Calculated properties

We ran DFT (PBE) on NiAs2O6 (P-31m) (-1% biaxial strain in the (0001) plane) and found that its lattice constant a is 4.806 Å, its lattice constant c is 4.514 Å, its density is 5.599 g/cm³, its mean distance to the nearest neighbour is 1.887 Å, its shortest distance from O to its first shell of neighbours is 1.858 Å and its longest distance from O to its first shell of neighbours is 1.858 Å. Experiment gives unstrained NiAs2O6 (P-31m) a = 4.758, c = 4.435 Å (neutron powder diffraction).
When Cu3Au-type Ni₃Pt is calculated with DFT (PBEsol), the density of states within about 0.2 eV of the Fermi level is 1.624 states/eV per atom, the mean Fermi velocity is 2.568 10⁵ m/s, the spin polarisation near the Fermi level is -61.63 % and the largest spin moment on one atom is 0.706 μB.
We ran rev-vdW-DF2 on tungsten disulphide (Pa3̄) and found that its density is 8.029 g/cm³, its mean distance to the nearest neighbour is 2.421 Å, its lattice constant a is 5.898 Å and its shortest distance from W to another atom is 2.421 Å. In experiments on WS2 (P63/mmc), the density is 7.725 g/cm³ (single crystal, X-ray density, X-ray diffraction).
When ordered Sc₀.₂₅Al₀.₇₅N (Pm3̄m) is calculated with rSCAN, the mean electron effective mass is 0.40 m_e.
We ran DFT (PBE) on AsCa₄NbS₈ (C2/m) (in the Ca₄SbNbS₈ lattice) and found that its computed smallest direct gap is 0.455 eV.
When ordered Sn₀.₅Ge₀.₂₅Si₀.₂₅ (Cm) ([100] axis strained by +1.6%, remaining dimensions unchanged) is calculated with DFT-LDA, the density of states within about 0.4 eV of the Fermi level is 0.074 states/eV per atom.
We ran DFT (PBEsol) on ordered CdS₀.₄Se₀.₄Te₀.₂ (I4̄m2) (at 2 GPa) and found that its volume is 27.0 Å³/atom.
We ran revPBE on AgC₂ZnZr (I4̄m2) and found that its formation energy is 0.41 eV/atom.
When lithium gallium sulfide (P3m1) is calculated with mBJ (remark: doubtful), the hole mass (harmonic mean over directions) is 1.176 m_e.
When CoCu (Pmm2) is calculated with DFT (PBEsol), the volume is 10.8 Å³/atom.
We ran DFT (PBE) on AsGa₃NP (P3m1) and found that its formation energy is -0.16 eV/atom.
We ran MEAM (force field) on CoCu₂ (I4/mmm) and found that its lowest optical phonon at the zone centre (negative if imaginary) is 146.8 cm⁻¹.